Computed values

Cu3HfO4 in P2/m, monoclinic, external pressure of 1.5 GPa / HSE06 / maximum atom-resolved spin moment: 0.731 μ_B
MgLa2CrO6 in P-1 / PBE+U / maximum atom-resolved spin moment: 2.040 μ_B
MgMnTe2 in P-4m2, tetragonal, under uniaxial strain of +2.4% in the [001] direction, other dimensions fixed / r2SCANh / maximum atom-resolved spin moment: 4.474 μ_B
EuPb6Rh6 in Cmcm, orthorhombic / PBE+U / maximum atom-resolved spin moment: 6.730 μ_B
F9Mn2Rb3Zn in P6_3/mmc, hexagonal / PBE+U / maximum atom-resolved spin moment: 4.660 μ_B
FeO4V in Cmcm, orthorhombic / RPBE (remark: not the ground state) / maximum atom-resolved spin moment: 3.984 μ_B [experiment: FeO4V (P-1): ordered moment 4.51 μB (for Fe, the largest of three sites, along the ellipse's major axis, at 2 K, by neutron diffraction)]
MnO6Rb2Sn2 in C222_1, orthorhombic / PBE+U / maximum atom-resolved spin moment: 4.570 μ_B
BaBiFeO6Sr in F-43m, cubic, (001) in-plane biaxial strain of +3.6% / TPSS (remark: not the ground state) / maximum atom-resolved spin moment: 2.645 μ_B
Ruddlesden–Popper Gd2O5S2Ti2 / PBE+U / maximum atom-resolved spin moment: 6.860 μ_B
Li2Co3F8 in R-3m / rev-vdW-DF2 / maximum atom-resolved spin moment: 2.659 μ_B
AgBa5O15V4 in R-3m, rhombohedral / r²SCAN / maximum atom-resolved spin moment: 0.550 μ_B
GaIMnTe2 in P2/m, monoclinic / PBE+U / maximum atom-resolved spin moment: 4.530 μ_B